revTPSS run on In4AlSb5 (space group No. 119) finished: computed band-gap energy = 0.15 eV
WC run on 2H-zinc(II) selenide, -4.5% biaxial strain in the (10-10) plane, other dimensions held finished: computed band-gap energy = 1.78 eV [experiment: unstrained ZnSe (wurtzite, P63mc): band gap 2.8 eV (0 K, direct)]
r2SCAN+D3(BJ) run on C2H6Zn (space group No. 14), at 1.5 GPa finished: computed band-gap energy = 4.55 eV
DFT (LDA) run on AgCuIn2Se2S2 (space group No. 1) (remark: doubtful: the gap is so narrow that the bands may be crossed or inverted) finished: computed band-gap energy = 0.02 eV
r2SCAN+D3(BJ) run on ZnAg2SiS4 (space group Pmn21) finished: computed band-gap energy = 1.91 eV [experiment: ZnAg2SiS4 (Pc): optical gap 3.28 eV (at an unstated temperature, by diffuse reflectance spectroscopy)]
DFT-HSE06 run on W3MoCo2 (space group Fmm2), on the lattice of Nb3MoCo2 finished: computed band-gap energy = 0.00 eV
DFT-HSE06 run on CdZnGaAl2 (space group No. 107) finished: computed band-gap energy = 0.00 eV
optB86b-vdW run on Mg2Si2PSb3 (space group No. 5) finished: computed band-gap energy = 0.82 eV
HSE12s run on YbNi2Si2 (space group No. 139) finished: computed band-gap energy = 0.00 eV
DD-r2SCANH run on chlorine monofluoride (ClF) (space group No. 14), at 1.5 GPa finished: computed band-gap energy = 6.12 eV
r2SCAN+rVV10 run on GaSiTe3 (space group C2/m) finished: computed band-gap energy = 0.41 eV
DFT (LDA) run on KB3S5 (space group No. 1) finished: computed band-gap energy = 2.41 eV